Compound & Symmetry & Case & Functional & Remark & Result & experiment \\
\hline
Ru₅Ir intermetallic & R32, #155 & neutral ruthenium vacancy defect (next to 3 Ir and 9 Ru), 24-site supercell, μ_Ir at the Ir-rich limit & MACE-MPA-0 (machine-learned potential) & - & formation energy E_f 2.67 eV & - \\
magnesium zinc oxide (MgZnO₂) & C2/m, #12 & (010)-oriented surface, 6.0 Å thick layer & r²SCAN & - & valence band maximum below the vacuum level 5.06 eV & - \\
palladium copper arsenide (PdCu₃As₂) & P4̄m2, #115 & - & LDA & - & unit cell dimension a 3.764 Å; unit-cell parameter c 5.912 Å; density ρ 8.859 g/cm^3; mean nearest-neighbour (NN) spacing 2.436 Å; shortest interatomic distance 2.371 Å & - \\
Ge₃Si₃N₈ & P31c, #159 & neutral silicon vacancy defect, vs. pure elements, 28 atoms/cell & PBEsol & - & formation energy E_f 11.86 eV & - \\
Li2GeWO6 & R-3 & (11-20) surface, 7.6 Å film & PBE & - & calculated bandgap 2.00 eV & - \\
beta-Si3N4 & P63/m & - & SevenNet-0 (machine-learned potential) & - & formation enthalpy -1.15 eV per atom & formation enthalpy = -828 kJ/mol (powder, 298.15 K, fluorine combustion calorimetry) \\
lead zinc selenide (PbZnSe₂) & R3m, #160 & - & PET-MAD-S 1.6+D3(BJ) (machine-learned potential) & without LO-TO splitting & maximum zone-center phonon frequency (no LO-TO splitting) 256 cm-1 & - \\
D019 Mg₃Sn & - & (0001)-oriented surface, 7.7 Å thick layer & r²SCAN & - & surface energy γ 0.53 J/m² & - \\
WSi3C4 & P3m1 & - & PET-MAD-S 1.6 (machine-learned potential) & - & K0 223 GPa & - \\
Na₃Bi intermetallic & Fm3̄m, #225 & tellurium on the bismuth site, sublattice concentration 1/8 & PBEsol & - & unit cell dimension a 7.621 Å; average distance from the dopant site to its 8 nearest neighbors 3.294 Å; relative change in mean atomic volume 0.866 % & - \\
Sn2GeC3N8 & Pm & - & PBE+D3 & doubtful: it includes the strain energy of another functional's geometry & formation enthalpy 0.72 eV per atom & - \\
Ni₅AuZn₆ intermetallic & Pmmm, #47 & - & PBEsol & - & unit cell dimension a 3.371 Å; unit-cell parameter b 5.359 Å; unit-cell parameter c 8.048 Å & - \\
TiSiO4 & Cmmm & Cl substituting for O (next to 1 Si and 2 Ti), 1 in 16 & r²SCAN & - & calculated largest eigenvalue gap in the neighborhood of the Fermi level 1.498 eV; calculated ε(lowest unoccupied) − ε(highest occupied) 0.000 eV & - \\
half-Heusler ScPdSb & F-43m & neutral Pd-on-Sc antisite, 24-atom cell, from the pure elements & r²SCAN & doubtful & formation energy E_f 3.69 eV & - \\
tantalum molybdenum nitride (Ta₃Mo₃N₄) & P4mm, #99 & (110)-oriented surface, 6.5 Å thick layer & r²SCAN & doubtful: it includes the strain energy of another functional's geometry & surface energy γ 2.45 J/m² & - \\
ScAuGe & P63mc & (11-20) surface, 6.5 Å film & r²SCAN & - & D(E) averaged from about 0.2 eV below to about 0.2 eV above EF 0.359 states/eV per atom & - \\